Simulation summary

With GGA-PBE, we obtain for NaCl-type SrSe (under 6 GPa) a cell volume per atom of 28 A^3/atom. Experiment gives SrSe (Fm-3m) at ambient pressure a volume of 30.23 Å³/atom (diffraction). Calculations on beta-Sn (-1% (001) biaxial strain) with GGA-PBEsol yield a cell volume per atom of 26 A^3/atom. In experiments on unstrained Sn (I41/amd), the volume is 27.06 Å³/atom (298 K, diffraction). With GGA-PBE, we obtain for alpha-quartz SiO₂ (-1.2% (0001) biaxial strain) a cell volume per atom of 13 A^3/atom. Experimentally, unstrained SiO2 (P3221) has a volume of 12.56 Å³/atom (diffraction). With GGA-PBEsol, we obtain for RhRu₅ (space group P-6m2, hexagonal) a cell volume per atom of 13 A^3/atom. Calculations on AlB2-type HfB₂ with r²SCAN yield a cell volume per atom of 10 A^3/atom. Experimentally, it has a volume of 9.90 Å³/atom (diffraction). With GFN1-xTB (tight binding), we obtain for wurtzite InN (space group P6₃mc, hexagonal) (under 3 GPa) a cell volume per atom of 17 A^3/atom. Measurements on InN (P63mc) at ambient pressure find a volume of 15.39 Å³/atom (diffraction). With r²SCAN, we obtain for Cu2CdSnTe4 (space group I-42m) a cell volume per atom of 30 A^3/atom. With GGA-PBEsol, we obtain for O3-NaCoO2 (space group R-3m) (at 10 GPa) a cell volume per atom of 9 A^3/atom.